Simulation summary

PET-OMAD-S (machine-learned potential) predicts that VNb3Ta2C3 (P3m1, no. 156) has a volume of 13.2 Å³/atom.
PET-MAD-S 1.6 (machine-learned potential) predicts that MgAl2Se4 (I-42m) has a volume of 25.2 Å³/atom.
r2SCAN meta-GGA predicts that Zr3Hf2TiGe2Si (Amm2) has a volume of 19.1 Å³/atom.
MACE-MPA-0 (machine-learned potential) predicts that Sn3Zn2O8 (C2/m, no. 12) has a volume of 12.9 Å³/atom.
HSE06 hybrid DFT predicts that VRuPtPd (Pmmm) has a volume of 13.8 Å³/atom.
AM05 gives LaZrZn2Sb2 (P-3m1) (remark: doubtful: it relaxed to a cell whose proportions differ from the given one's by over 8%) a volume of 22.3 Å³/atom.
HISS gives Au5Pd (Cmmm, no. 65) a volume of 17.0 Å³/atom.
r²SCAN+D3(BJ)-ATM gives Cu5Ga (Cmmm) (-1% biaxial strain in the (001) plane) a volume of 11.7 Å³/atom.
TM predicts that TlIrFeHf (F-43m, no. 216) has a volume of 16.1 Å³/atom.
DFT (PBEsol) predicts that HgLaSi (P6_3/mmc, no. 194) has a volume of 24.0 Å³/atom.
HSE06 hybrid DFT predicts that MnPt2Fe (C2/m, no. 12) (remark: doubtful: the cell isn't fully relaxed) has a volume of 14.9 Å³/atom.
HSE06 hybrid DFT gives MgZn2O3 (Immm) a volume of 9.6 Å³/atom.
DFT (PBEsol) predicts that Sr2CaInN3 (P4/mmm) has a volume of 18.8 Å³/atom.
SevenNet-l3i5 (machine-learned potential) gives SrN6 (Fddd, no. 70) a volume of 15.6 Å³/atom.
DFT (PBEsol) gives PdTe2 (P-3m1, no. 164) (under uniaxial strain of -1.5% in the [0001] direction) a volume of 23.7 Å³/atom. In experiments on unstrained PdTe2 (P-3m1), the volume is 23.90 Å³/atom (113 K, diffraction).
DFT (PBEsol) predicts that Sc6TeO12 (R-3, no. 148) has a volume of 11.2 Å³/atom.
HSE06 hybrid DFT predicts that Au2CuSbSe4 (I-42m) (at 2 GPa) has a volume of 24.8 Å³/atom.
PBEsol+D3 predicts that PbK2Se2O8 (R-3m, no. 166) ((11-20) in-plane biaxial strain of -1.6%) has a volume of 14.8 Å³/atom.
DFT (PBEsol) gives WRb2OCl5 (I4mm, no. 107) a volume of 26.3 Å³/atom.
DFT (PBEsol) predicts that SnCaS2 (P4/mmm, no. 123) has a volume of 23.1 Å³/atom.
rigid-ion Morse (force field) predicts that Al2ZnO4 spinel ((110) in-plane biaxial strain of -2%) has a volume of 9.1 Å³/atom. In experiments on unstrained Al2ZnO4 (Fd-3m), the volume is 9.46 Å³/atom (diffraction).
r2SCAN meta-GGA gives Zr3TiN4 (Pmm2) a volume of 11.5 Å³/atom.
MACE-MPA-0 (machine-learned potential) gives V2MoZn (P4/nmm) a volume of 14.3 Å³/atom.
DFT-LDA predicts that delafossite AgInO2 (R-3m) (+2% uniaxial strain along [11-20]) has a volume of 14.5 Å³/atom. Experimentally, unstrained AgInO2 (R-3m) has a volume of 14.63 Å³/atom (diffraction).